{"formula": "Sb4S4I3Cl", "sg": "No. 8", "case": "on the lattice of Sb4Se4I3Cl", "xc": "GW (G0W0 from r²SCAN)", "theoretical direct band gap [eV]": 1.804}
{"formula": "Cd3SSe2", "sg": "P3m1", "xc": "LDA", "theoretical direct band gap [eV]": 0.497}
{"formula": "In4P2AsSb", "sg": "No. 82", "xc": "r²SCANh", "theoretical direct band gap [eV]": 0.803}
{"formula": "magnesium molybdate", "sg": "No. 63", "xc": "LDA+U", "theoretical direct band gap [eV]": 4.308, "experimental value": "MgMoO4 (C2/m): optical gap = 4.97 eV (the energy at which the edge's Urbach tails converge, from 100 to 500 K, by optical absorption, on a single crystal)"}
{"formula": "MgZnSSe", "sg": "No. 160", "case": "-0.8% biaxial strain in the (10-10) plane", "xc": "HSE", "theoretical direct band gap [eV]": 3.056}
{"formula": "SrCaO2", "sg": "No. 123", "case": "at 6 GPa", "xc": "LDA", "theoretical direct band gap [eV]": 3.135}
{"formula": "GeBi4STe6", "sg": "No. 164", "xc": "HSE", "theoretical direct band gap [eV]": 0.772, "directional harmonic mean hole mass ⟨1/m_h*⟩⁻¹ [m_e]": 0.196}
{"formula": "RbNaSb2S4", "sg": "No. 5", "xc": "HSE", "theoretical direct band gap [eV]": 2.330}
{"formula": "silicon disulfide", "sg": "No. 137", "case": "on the lattice of GeS2", "xc": "r²SCAN+D3(BJ)", "theoretical direct band gap [eV]": 2.220}
{"formula": "aluminum nitride", "sg": "No. 160", "xc": "N12", "theoretical direct band gap [eV]": 4.415, "experimental value": "AlN (F-43m): smallest direct gap = 5.93 eV (film, spectroscopic ellipsometry)"}
{"formula": "Al2AsSb", "sg": "No. 115", "xc": "r²SCANh", "theoretical direct band gap [eV]": 1.508}
{"formula": "AgCuHgSnTe4", "sg": "No. 82", "case": "at 2 GPa", "xc": "HSE", "theoretical direct band gap [eV]": 0.414}
{"formula": "Ba2TiPtO6", "sg": "No. 225", "xc": "mBJ", "theoretical direct band gap [eV]": 1.323}
{"formula": "GaAl4P5", "sg": "I-4", "case": "-0.5% biaxial strain in the (110) plane", "xc": "r²SCAN+D3(BJ)", "theoretical direct band gap [eV]": 2.375}
{"formula": "Rb4HCl3", "sg": "No. 65", "xc": "GGA-PBEsol", "theoretical direct band gap [eV]": 3.811}
{"formula": "InAl4P3As2", "sg": "No. 160", "xc": "DD-r²SCANH", "theoretical direct band gap [eV]": 2.920}
{"formula": "Ge5S2Te3", "sg": "No. 8", "xc": "r²SCAN", "theoretical direct band gap [eV]": 0.918}
{"formula": "CsYLuF7", "sg": "No. 38", "xc": "GGA-PBEsol", "theoretical direct band gap [eV]": 6.485}
{"formula": "tellurium", "sg": "No. 152", "xc": "HSE", "theoretical direct band gap [eV]": 1.082, "experimental value": "band gap = 0.33 eV (0 K)"}
{"formula": "Sc2GaN3", "sg": "No. 156", "case": "on the lattice of In2GaN3", "xc": "HISS", "theoretical direct band gap [eV]": 3.960}
{"formula": "CaCdAsH", "sg": "No. 186", "case": "+1.5% uniaxial strain along [11-20]", "xc": "optB88-vdW", "theoretical direct band gap [eV]": 1.216}
{"formula": "MgZnS2", "sg": "No. 122", "case": "+3% uniaxial strain along [110], other dimensions held", "xc": "HSE", "theoretical direct band gap [eV]": 3.674, "strain-induced change in total energy [meV/atom]": 6.272, "uniaxial stress (tension positive) [GPa]": 3.087}
{"formula": "Al3NP2", "sg": "P63mc", "xc": "LDA", "remark": "doubtful: the gap is so narrow that the bands may be crossed or inverted", "theoretical direct band gap [eV]": 0.077}
{"formula": "PdGeS4", "sg": "No. 10", "xc": "HSE", "theoretical direct band gap [eV]": 1.511, "directional harmonic mean hole mass ⟨1/m_h*⟩⁻¹ [m_e]": 1.068}